{"compound": "Hf3TiZn8", "space_group": "P3m1", "method": "r2SCAN", "cell volume per atom [A^3/atom]": 15.8}
{"compound": "AlNiCe", "space_group": "P-62m", "method": "r2SCAN", "cell volume per atom [A^3/atom]": 18.3}
{"compound": "C8H8O2S2", "space_group": "P-1", "method": "r2SCAN+rVV10", "cell volume per atom [A^3/atom]": 10.0, "expt.": "volume 10.90 Å³/atom (293 K, diffraction)"}
{"compound": "Tb2O2Se (terbium oxyselenide)", "space_group": "P-3m1", "method": "r2SCAN", "cell volume per atom [A^3/atom]": 17.5}
{"compound": "Ga3Cs5Se7", "space_group": "C2/m", "method": "r2SCAN+rVV10", "cell volume per atom [A^3/atom]": 35.3, "expt.": "volume 35.97 Å³/atom (diffraction)"}
{"compound": "Sr2TiRuO6", "space_group": "P4/mmm", "method": "r2SCAN", "cell volume per atom [A^3/atom]": 12.0}
{"compound": "CaCr2Al10", "space_group": "P4/nmm", "method": "r2SCAN", "cell volume per atom [A^3/atom]": 16.6}
{"compound": "Pt4BiTe8", "space_group": "R-3m", "method": "r2SCAN+rVV10", "cell volume per atom [A^3/atom]": 30.0}
{"compound": "In2Pt3Rh", "space_group": "Pmc21", "method": "r2SCAN", "cell volume per atom [A^3/atom]": 16.4}
{"compound": "SnRh7", "space_group": "Fm-3m", "method": "r2SCAN", "cell volume per atom [A^3/atom]": 14.4}
{"compound": "NbAuK2Se4", "space_group": "Fddd", "method": "r2SCAN+rVV10", "cell volume per atom [A^3/atom]": 29.3}
{"compound": "C10H17N3O5", "space_group": "P-1", "method": "r2SCAN+rVV10", "cell volume per atom [A^3/atom]": 8.3}
{"compound": "Na4PbSi2S6", "space_group": "C2", "method": "r2SCAN", "cell volume per atom [A^3/atom]": 22.2}
{"compound": "Rh2PaCa2", "space_group": "C2/c", "method": "r2SCAN", "cell volume per atom [A^3/atom]": 25.1}
{"compound": "Zr4GaN2S", "space_group": "P-6m2", "method": "r2SCAN", "cell volume per atom [A^3/atom]": 15.5}
{"compound": "NpLi2NaI6", "space_group": "R3", "method": "r2SCAN+rVV10", "cell volume per atom [A^3/atom]": 35.4}